Simulation summary

tetragonal Ba2TiSnO6 (barium titanium tin oxide) [P4/mmm, #123]
functional: WC
remark: doubtful: it includes the strain energy of another functional's geometry
formation energy from the elements: -2.74 eV atom⁻¹

trigonal GaTaO4 (gallium tantalum oxide) [P3121, #152]
functional: MACE-MPA-0 (machine-learned potential)
lowest q = 0 optical phonon frequency ν_opt (minus sign if imaginary): 17.55 cm-1

t-ZrO2, under biaxial strain of -3.6% in the (001) plane, other dimensions fixed
functional: CHGNet 0.3.0 (machine-learned potential)
remark: without LO-TO splitting
maximum zone-center phonon frequency (no LO-TO splitting): 640 cm-1
measured: unstrained ZrO2 (tetragonal, P42/nmc): highest zone-centre phonon 648 cm⁻¹ (powder, Raman spectroscopy)

Si3Ge2Sn [P3m1], +1.5% uniaxial strain along [1-100]
functional: DFT (LDA)
volume per atom: 22.5 Å³ per atom

monoclinic KH2PO3S [Cm, #8], +1% biaxial strain parallel to (100)
functional: DFT-PBEsol
static dielectric constant: 7.1

ZnSiCl6 [P3]
functional: DFT-PBE
conduction-band effective mass: 1.49 m_0

orthorhombic ZrNbTa2Si4 (zirconium niobium tantalum silicide) [Pmmm, #47], under 3 GPa
functional: DFT-PBEsol
electronic density of states near the Fermi level (within about 0.2 eV): 0.457 states/eV per atom

orthorhombic RuZrPbSrO6 [Pmmm, #47]
functional: SevenNet-0 (machine-learned potential)
remark: without LO-TO splitting
maximum zone-center phonon frequency (no LO-TO splitting): 720 cm-1

orthorhombic Al2B2N3P [Pmm2, #25]
functional: rev-vdW-DF2
lowest q = 0 optical phonon frequency ν_opt (minus sign if imaginary): -209.6 cm-1

tetragonal CdBeSi2P4 [I-4, #82]
functional: DFT-r2SCAN
conduction-band effective mass: 0.34 m_0

hexagonal Fe2SSe [P-6m2, #187], under 2 GPa
functional: r²SCAN+SOC
electronic density of states near the Fermi level (within about 0.2 eV): 0.857 states/eV per atom
mean magnitude of the group velocity on the Fermi surface: 2.709 10⁵ m/s

monoclinic TlCu2Se2O10 [C2/m, #12], under biaxial strain of +3% in the (001) plane, other dimensions fixed
functional: DFT (LDA)
theoretical energy gap: 0.00 eV

Sc2BiSbSe4Te2, sheet, +1% biaxial strain in its plane
functional: DFT-HSE06
theoretical direct gap E_g,dir: 1.936 eV

tetragonal SrPbSn2O6 (strontium lead tin oxide) [I-42m, #121]
functional: DFT-PBEsol
conduction-band effective mass: 0.43 m_0

tetragonal TaVSe5 (tantalum vanadium selenide) [I4mm, #107], under 8 GPa
functional: DFT-PBEsol
volume per atom: 22.0 Å³ per atom

rhombohedral TaHfSi2 (tantalum hafnium silicide) [R-3m, #166]
functional: DFT-PBE
volume per atom: 18.1 Å³ per atom